Q: What does PBEsol give for WSiAs in P4/nmm?
A: The crystallographic density D$_{x}$ is 10.43 g/cc, the avg. NN distance r$_{NN}$ is 2.556 Å, the unit cell dimension a is 3.456 Å, the length of lattice vector c is 7.649 Å and the average W-site bond length (9 nearest neighbors) is 2.635 Å.

Experimentally, BaFCl (P4/nmm) at ambient pressure has a volume of 23.56 Å³/atom (diffraction).
Q: What does PET-OMat-S (machine-learned potential) give for matlockite-type BaFCl in P4/nmm (pressurized to 2 GPa)?
A: The average volume per atom is 23.3 Å^3/atom.

Task: estimate the MEAM (force field) result for CoFeMn in I4mm.
Answer: bulk modulus B$_{0}$ 175 GPa

Q: What does HSE06+D3(BJ) give for LiNa$_{4}$H$_{5}$ in I4/mmm?
A: The calculated band gap E$_{g}$ is 4.68 eV.

Q: What does MACE-MPA-0 (machine-learned potential) give for HfWTe8 in P422 (-2.25% biaxial strain in the (001) plane)?
A: The average volume per atom is 28.9 Å^3/atom.

Task: estimate the PBEsol result for Ga$_{3}$P$_{2}$As in P3m1.
Answer: hole eff. mass (directional harmonic avg.) 0.165 m_0

Q: What does PBEsol give for CoFeB$_{2}$ in Amm2?
A: The density of states N(E) averaged over approximately E$_{F}$ ± 0.2 eV is 0.641 states/eV per atom, the mean carrier speed at the Fermi energy is 2.033 10⁵ m/s, the electron spin polarization in an energy window around E$_{F}$ is -28.91 % and the max. atomic spin moment m$_{s}$ is 0.851 μB.

Task: estimate the PBEsol result for C3 Ta1 W1 Zr1 in P3m1.
Answer: calculated band gap E$_{g}$ 0.00 eV

Q: What does PBEsol give for stannite-type CZTSe (pressurized to 2 GPa)?
A: The ΔV/V$_{0}$ is -2.792 %.

In experiments on CdS (F-43m), the volume is 24.81 Å³/atom (diffraction).
Task: estimate the LDA result for cadmium sulphide (CdS) in P$\bar{6}$m2.
Answer: average volume per atom 19.8 Å^3/atom

Task: estimate the r²SCAN result for WVO$_{4}$ in I$\bar{4}$m2.
Answer: density of states N(E) averaged over approximately E$_{F}$ ± 0.2 eV 0.351 states/eV per atom

Task: estimate the PBE+rVV10L result for CuAu-ordered Ga$_{2}$PAs.
Answer: polycrystalline shear modulus in the Voigt-Reuss-Hill approximation 45.81 GPa, VRH Young's modulus 113.3 GPa, elastic stiffness coefficient c$_{11}$ 141.7 GPa, elastic stiffness coefficient c$_{12}$ 23.84 GPa and elastic stiffness coefficient c$_{13}$ 50.23 GPa